Simulation summary

## NaAlS2 [R-3m]
vdW-DF2 results
volume: 22.7 Å³ per atom

## TiIr [Cmcm]
r²SCAN+SOC results
volume: 14.8 Å³ per atom
experiment: TiIr (P4/mmm): volume 15.21 Å³/atom (diffraction)

## AuKRbAs [P21/m], -0.75% (010) biaxial strain
optB88-vdW results
volume: 31.1 Å³ per atom

## KAgC2 [P4/mmm], -1.5% biaxial strain in the (110) plane
HISS results
volume: 23.8 Å³ per atom

## CdZn4Se4Te [Imm2]
r²SCAN results
volume: 25.0 Å³ per atom

## HgLi2Cl4 [I-42m], pressurized to 0.5 GPa
r²SCAN results
volume: 23.9 Å³ per atom

## NbYP2 [R-3m]
PBEsol results
volume: 18.3 Å³ per atom

## ordered Sn0.5Ge0.5S0.5Te0.5 [Pm], +0.5% (100) biaxial strain
PBEsol results
volume: 27.2 Å³ per atom

## Al2GaPAs2 [P3m1], +2.4% (0001) biaxial strain
PET-OMat-S (machine-learned potential) results
volume: 23.5 Å³ per atom

## Fe2Al [I4/mmm]
HSE06 results
remark: doubtful: it relaxed to a cell whose proportions differ from the given one's by over 8%
volume: 13.0 Å³ per atom

## TaTiN [P4/nmm]
LDA results
volume: 12.2 Å³ per atom

## GaBNP [P3m1]
PBEsol results
volume: 11.7 Å³ per atom

## L12-ordered PtFe3, -3% (111) biaxial strain
PBEsol results
volume: 11.9 Å³ per atom
experiment: unstrained PtFe3 (Pm-3m): volume 12.97 Å³/atom (diffraction)

## Sc2InLaTe2 [P4mm]
PET-OMAD-S (machine-learned potential) results
volume: 26.8 Å³ per atom

## Y4VP2Se [P2/m]
PBEsol results
volume: 23.1 Å³ per atom

## VIrSi [F-43m]
PBEsol results
volume: 15.4 Å³ per atom

## Ga3AlNSbAs2 [Pm]
PBEsol results
volume: 20.4 Å³ per atom

## Li3Tl [Fm-3m]
PET-OMAD-S (machine-learned potential) results
volume: 17.9 Å³ per atom
experiment: volume 18.55 Å³/atom (diffraction)

## Au3SbSe4 [I-42m]
r²SCAN+SOC results
volume: 26.8 Å³ per atom

## CuNiBa2 [R3m]
SevenNet-0 (machine-learned potential) results
volume: 34.7 Å³ per atom

## Ta6Cr2FeCo3 [Immm]
r²SCAN results
volume: 14.5 Å³ per atom

## CsCl-type LiPd [Pm-3m], +1% biaxial strain in the (111) plane
HSE06 results
volume: 13.3 Å³ per atom
experiment: unstrained LiPd (Pm-3m): volume 13.31 Å³/atom (diffraction)

## PbF3 [Fm-3m]
PBEsol results
volume: 22.6 Å³ per atom

## HgBeS2 [P-4m2], under uniaxial strain of -0.75% in the [001] direction
PET-MAD-S 1.6 (machine-learned potential) results
volume: 19.5 Å³ per atom